DFT results

At the PBE+D3(BJ) level, Ga4S3Se3 (#10) shows a D_calc of 4.964 g/cm^3, an average nearest-neighbour interatomic distance of 2.451 Å, an a of 6.284 Å, a b of 3.620 Å, a lattice constant c of 8.999 Å and a β (conventional cell) of 90.29 °.

According to DFT (PBEsol), Ba (I4/mmm) has a D_calc of 3.893 g/cm^3, an average nearest-neighbour interatomic distance of 4.237 Å, an a of 4.906 Å, a lattice constant c of 4.867 Å and a shortest interatomic distance involving Ba of 4.237 Å. Measurements on Ba (Im-3m) find a density of 3.65 g/cm³ (293 K).

According to r2SCAN meta-GGA, NbMo3 (#166) has a D_calc of 9.779 g/cm^3, an average nearest-neighbour interatomic distance of 2.758 Å, an a of 9.005 Å, a lattice constant c of 2.762 Å and an average distance from the Nb site to its 8 nearest neighbors of 2.759 Å.

According to DFT (PBE), KAg2PS4 (#121) has a D_calc of 3.668 g/cm^3, an average nearest-neighbour interatomic distance of 2.345 Å, an a of 6.613 Å, a lattice constant c of 8.571 Å and an average distance from the P site to its 4 nearest neighbors of 2.069 Å. Measurements on it find a = 6.647, c = 8.169 Å (diffraction).

According to DFT (PBE), WMn (#166) (remark: not the ground state) has a D_calc of 13.97 g/cm^3, an average nearest-neighbour interatomic distance of 2.650 Å, an a of 2.790 Å, a lattice constant c of 12.63 Å and a shortest interatomic distance involving W of 2.650 Å.

According to DFT (PBEsol), Ti2HfCN2 (Immm) has a D_calc of 8.454 g/cm^3 and an average nearest-neighbour interatomic distance of 2.159 Å.

According to DFT (PBEsol), fcc Ag has a D_calc of 10.77 g/cm^3 and an a of 4.053 Å. When Ag (Fm-3m) is measured, the density is 10.5 g/cm³ (pure) and a = 4.085 Å (fcc).

According to DFT (PBEsol), V4CN3 (#47) has a D_calc of 6.280 g/cm^3, an average nearest-neighbour interatomic distance of 2.029 Å, an a of 2.888 Å, a b of 4.078 Å, a lattice constant c of 5.789 Å and an average distance from the V site to its 6 nearest neighbors of 2.043 Å.